Experiment gives CuCl (F-43m) a zone-centre TO phonon of 155 cm⁻¹ (zincblende, infrared lattice spectra). PBE0 gives zinc-blende CuCl [F-43m] a TO phonon frequency at Γ of 147 cm^-1. r²SCAN+D4 gives the platinum arsenide PtAs<sub>2</sub> [Pa-3, #205] a calculated minimum direct band gap of 1.18 eV. In experiments on CaSe (Fm-3m), the formation enthalpy is -1.908 eV/atom (single crystal, 298 K). optB88-vdW gives rock-salt CaSe a formation energy per atom of -2.18 eV/atom. When Zr5Ge3 (P63/mcm) is measured, a = 7.993, c = 5.597 Å (Mn5Si3 type). HSE06 gives the zirconium germanide Zr<sub>5</sub>Ge<sub>3</sub> [P6<sub>3</sub>/mcm, #193] a unit-cell parameter a of 8.042 Å and a length of lattice vector c of 5.630 Å. When ScAlO3 (Pnma) is measured, the bulk modulus is 218 GPa (orthorhombic perovskite, 298 K). r²SCAN+D3 predicts that ScAlO<sub>3</sub> perovskite has a bulk modulus K of 234 GPa. Measurements on SrS (Fm-3m) find an electronic permittivity of 4.4 (rock-salt). r²SCAN+rVV10 with independent particles and r²SCAN+rVV10's gap predicts that rock-salt SrS (on the r2SCAN+rVV10 structure) has an ε<sub>inf</sub> of 4.59. BLYP gives intermetallic OsAl<sub>2</sub> [I4/mmm, #139] a formation energy per atom of -0.59 eV/atom. Experiment gives TaB2 (P6/mmm) a bulk modulus of 336.3 GPa (AlB2-type hexagonal, powder, equation of state from high-pressure X-ray diffraction). optB86b-vdW gives AlB2-type TaB<sub>2</sub> [P6/mmm, #191] a bulk modulus K of 308 GPa. In experiments on MnV2O4 (Fd-3m), the ordered moment is 4.2 μB (for Mn, roughly, at 5 K, by neutron diffraction, on a powder) and the ordered moment is 1.3 μB (for V, roughly, at 5 K, by neutron diffraction, on a powder). revTPSS gives MnV2O4 [Fd-3m] a m<sub>spin</sub>(Mn) of 3.74 μ_B and a m<sub>spin</sub>(V) of 1.39 μ_B. In the lab, BaMnO3 (hexagonal, P63/mmc) shows an ordered moment of 3 μB (for Mn, 1.8 K). PBEsol predicts that the barium manganese oxide BaMnO<sub>3</sub> [P6<sub>3</sub>mc, #186] has a m<sub>spin</sub>(Mn) of 2.10 μ_B. Experimentally, FeF2 (P42/mnm) has a C11 of 126.5 GPa (1.5 K), a C12 of 98.72 GPa (1.5 K) and a C13 of 93 GPa (at 1.5 K). r²SCAN+U predicts that rutile FeF2 [P42/mnm] has an isotropic modulus of rigidity of 34.3 GPa, an isotropic Young's modulus of 93.0 GPa, a ν<sub>iso</sub> of 0.356, a c<sub>11</sub> of 124 GPa, a c<sub>12</sub> of 97.0 GPa and a c<sub>13</sub> of 91.0 GPa. AM05 gives perovskite NaOsO<sub>3</sub> a c<sub>33</sub> of 264 GPa, a c<sub>44</sub> of 68.5 GPa and a c<sub>66</sub> of 72.6 GPa.